* Sr2ZrRuO6 [No. 12]: DFT-PBE average volume per atom 13 Å3/atom
* Ge3SiO8 [No. 148], ε_[1-100] = +1.6%, uniaxial: PBE0@PBE calculated band gap E_g 3.9 eV
* Zr7P4O8 [P-1]: DFT-r2SCAN mass per unit volume 4.818 g/cm3, average nearest-neighbor distance 2.202 angstrom, a 6.482 angstrom, cell length b 6.739 angstrom, lattice constant c 7.793 angstrom, mean distance d_avg of the 4 nearest atoms from the P site 2.618 angstrom
* Ba2TiSnO6 [P4/mmm], at 6 GPa: PBE0 calculated direct band gap 4.284 eV
* Cd3InAlO6 [No. 160]: DFT-PBEsol mass per unit volume 6.159 g/cm3, average nearest-neighbor distance 2.126 angstrom, a 3.434 angstrom, lattice constant c 45.54 angstrom, mean distance d_avg of the 4 nearest atoms from the Cd site 2.172 angstrom
* bcc elemental potassium: WC average volume per atom 69 Å3/atom [experiment: volume = 75.62 Å³/atom (diffraction)]
* V4HCl [P-1]: DFT-PBE calculated band gap E_g 0.0 eV
* Ga3AlN4 [No. 215], ε_[111] = +1%, uniaxial: DFT-PBEsol ε_s 10
* hcp gold [No. 194]: EAM (force field) θ_D from elastic constants 148.9 K [experiment: Au (Fm-3m): Debye temperature = 165 K (low-temperature value)]
* SbNbAs2Br2 [No. 187]: PET-MAD-S 1.6 (machine-learned potential) (remark: doubtful: it includes the strain energy of another functional's geometry) E_f -0.2 eV atom⁻¹
* Mo2S3Se [Imm2], +3% biaxial strain in the (001) plane: PBE+D3(BJ) average volume per atom 19 Å3/atom
* GeBi2Sb2Se7 [No. 164]: rev-vdW-DF2 average volume per atom 27 Å3/atom
* FeCoNi2 [No. 166]: EAM (force field) frequency of the lowest Γ-point optical mode (negative values denote imaginary frequencies) 88.30 cm^-1
* LiAgSiO3 [No. 25]: DFT-r2SCAN (remark: doubtful: it includes the strain energy of another functional's geometry) E_f -2.0 eV atom⁻¹
* ReSSe [No. 186]: PBE+D3(BJ) average volume per atom 18 Å3/atom
* α-cristobalite GeO2 [P41212]: DFT-HSE06 calculated direct band gap 4.949 eV [experiment: GeO2 (rutile, P42/mnm): band gap = 4.68 eV (10 K, optical absorption)]